DFT results

MgS (space group P4); r²SCAN; theoretical density: 2.59 g/cm^3; E$_{compound}$ − E$_{competing}$ phases: 32 meV atom⁻¹; crystal binding energy relative to isolated atoms: 3.98 eV/atom [measured: MgS (Fm-3m): density 2.68 g/cm³ (pycnometry), cohesive energy 4.04 eV per atom (with the zero-point energy taken out)]
Ba$_{3}$Si$_{2}$O$_{7}$ (space group C2/c); r²SCAN; theoretical density: 4.72 g/cm^3; E$_{compound}$ − E$_{competing}$ phases: 72 meV atom⁻¹; crystal binding energy relative to isolated atoms: 6.13 eV/atom
Rb$_{3}$Zr$_{2}$I$_{7}$ (space group C2/c); PBEsol; theoretical density: 4.63 g/cm^3; E$_{compound}$ − E$_{competing}$ phases: 32 meV atom⁻¹
TlInTaWO$_{6}$ (space group Imma); r²SCAN; theoretical density: 8.78 g/cm^3; E$_{compound}$ − E$_{competing}$ phases: 76 meV atom⁻¹; crystal binding energy relative to isolated atoms: 5.88 eV/atom; D(E$_{F}$): 0.23 per eV per atom
LiMg$_{2}$AgAs$_{2}$ (space group I$\bar{4}$2d); r2SCAN+rVV10; theoretical density: 4.38 g/cm^3; E$_{compound}$ − E$_{competing}$ phases: 35 meV atom⁻¹; crystal binding energy relative to isolated atoms: 3.05 eV/atom
PmB$_{6}$ (space group Pm$\bar{3}$m); r²SCAN; theoretical density: 4.99 g/cm^3; E$_{compound}$ − E$_{competing}$ phases: -72 meV atom⁻¹; D(E$_{F}$): 0.10 per eV per atom
Ni$_{15}$Zn$_{12}$Al$_{2}$As$_{2}$ (space group R$\bar{3}$m); r²SCAN; theoretical density: 8.02 g/cm^3; E$_{compound}$ − E$_{competing}$ phases: 36 meV atom⁻¹; crystal binding energy relative to isolated atoms: 3.52 eV/atom; D(E$_{F}$): 0.56 per eV per atom
BiScO$_{4}$ (space group P2/c); r2SCAN+rVV10; theoretical density: 6.12 g/cm^3; crystal binding energy relative to isolated atoms: 5.16 eV/atom